compound & symmetry & system & method & remark & result & observed \\
\hline
Ga4SnO8 & C2/m & - & B3LYP & - & computed bandgap energy 4.32 eV & - \\
PbWO$_3$ & #221 & - & r2SCAN meta-GGA & - & wavenumber of the lowest-lying optical phonon at the Brillouin zone centre (negative if imaginary) 53.99 cm-1 & - \\
L12 TiIr$_3$ & - & under biaxial strain of -2% in the (111) plane & r2SCAN meta-GGA & - & unit-cell edge length a 3.812 Å; ρ 18.73 g/cc; ⟨d$_{NN}$⟩ 2.669 Å; distance from iridium to the closest atom in its first coordination shell 2.669 Å; longest Ir bond length in the first coordination shell 2.722 Å; lattice strain Δd/d$_0$ of the (111) planes 0.933 % & unstrained TiIr3 (L1_2, Pm-3m): a = 3.847 Å \\
Y$_2$In$_2$Se & #166 & - & r2SCAN meta-GGA & - & 300 K lattice-scattering resistivity in the basal plane 42.35 μΩ-cm; phonon-limited electrical resistivity ρ$_c$ at 300 K 28.84 μΩ-cm; electron-phonon coupling parameter 0.241; electronic MFP λ$_e$ (T = 300 K) 11.60 nm & - \\
Zr$_2$Ti$_3$VC$_6$ & #123 & - & DFT (PBEsol) & - & volume per atom 10.7 Å3/atom & - \\
wurtzite BeO & P63mc & +1% biaxial strain in the (10-10) plane & DD-RSH-CAM & - & computed bandgap energy 11.74 eV & unstrained BeO (P63mc): band gap 10.6 eV \\
Na2YInO4 & P2/m & on the lattice of Na2YBiO4 & WC & - & computed minimum direct band gap 1.909 eV & - \\
CsPSSe$_2$ & #71 & +1.6% [100] uniaxial strain, lateral dimensions fixed & r2SCAN meta-GGA & - & wavenumber of the lowest-lying optical phonon at the Brillouin zone centre (negative if imaginary) 28.29 cm-1 & - \\
CaMgPd$_2$Zn & #119 & - & r²SCAN+SOC & - & volume per atom 19.5 Å3/atom & - \\
wurtzite CdS & P63mc & - & HSE06 hybrid DFT & - & ρ 4.704 g/cc; ⟨d$_{NN}$⟩ 2.548 Å; unit-cell edge length a 4.170 Å; c 6.774 Å; ⟨d⟩ from the S site to its 4 NNs 2.549 Å & density 4.82 g/cm³ (greenockite, hexagonal), a = 4.135 Å (300 K) \\
LuVS4 & C2/c & - & SevenNet-0 (machine-learned potential) & - & wavenumber of the lowest-lying optical phonon at the Brillouin zone centre (negative if imaginary) 63.83 cm-1 & - \\
PdSn & #194 & - & DFT (PBEsol) & - & ρλ figure of merit for basal-plane transport 7.923 10⁻¹⁶ Ω m²; out-of-plane (c-axis) ρλ product 14.16 10⁻¹⁶ Ω m² & - \\
Rb$_2$CuAgZn$_2$Se$_4$ & #12 & - & r2SCAN meta-GGA & doubtful: the cell and its end members may not have kept one structure & ΔH$_{mix}$ relative to RbAgZnSe$_2$ (Cmme) and RbCuZnSe$_2$ (Cmme) -1.068 meV atom⁻¹ & - \\
CsCdP & P4/nmm & - & TM & - & enthalpy of formation -0.38 eV/atom & - \\
ScZnNiIn & #216 & - & DFT (PBEsol) & - & incompressibility 110 GPa & - \\
BaCuInSn$_2$ & #44 & - & PET-MAD-S 1.6 (machine-learned potential) & - & enthalpy of formation -0.47 eV/atom & - \\
silver tantalate & #167 & - & r²SCAN+D3(BJ)-ATM & - & frequency of the highest optical mode at Γ in the computed cell 932.1 cm-1 & - \\
RbBiSeTe & #160 & - & DFT (PBEsol) & - & electron band mass 0.14 m_e & - \\
Pb$_3$SiGe$_8$ & #1 & - & DFT (PBEsol) & - & mean density of states in a window of roughly ±0.4 eV centred on E$_F$ 0.122 states/eV per atom; G$_{VRH}$ 29.98 GPa; Hill Young's modulus E$_H$ 75.71 GPa; frequency of the highest optical mode at Γ in the computed cell 348.9 cm-1; ΔH$_{mix}$ relative to PbGe$_2$ (Imm2) and SiGe$_2$ (Imm2) 18.13 meV atom⁻¹; Poisson's ratio from the Hill-averaged bulk and shear moduli 0.263 & - \\
MnFe$_2$ZnN & #123 & +2% equibiaxial strain in (110), other strain components zero & PET-OMat-S (machine-learned potential) & without LO-TO splitting & highest optical phonon frequency at Γ 575 cm-1 & - \\
Sc$_2$HfO$_5$ & #15 & - & r2SCAN meta-GGA & - & ρ 5.860 g/cc; ⟨d$_{NN}$⟩ 2.044 Å; unit-cell edge length a 10.77 Å; lattice parameter b 5.348 Å; c 7.378 Å; angle between the a and c axes of the conventional cell 111.6 deg & - \\
ScCo$_2$CSi & #42 & - & PBEsol+DMFT & - & largest lasting magnetic moment of any d shell in the paramagnetic regime 0.141 μ_B; largest equal-time local magnetic moment of any d shell 1.403 μ_B; quasiparticle mass renormalisation 1.230 & - \\
Pb$_2$SnSSe$_2$ & #164 & - & r2SCAN meta-GGA & - & unit-cell edge length a 4.283 Å; c 10.50 Å; ρ 7.198 g/cc; ⟨d$_{NN}$⟩ 3.005 Å; distance from tin to the closest atom in its first coordination shell 3.013 Å; longest Sn bond length in the first coordination shell 3.013 Å & - \\
B20 manganese monosilicide & - & - & r2SCAN meta-GGA & without LO-TO splitting & highest optical phonon frequency at Γ 447 cm-1 & highest zone-centre phonon 452 cm⁻¹ (single crystal, 17 K, Raman scattering) \\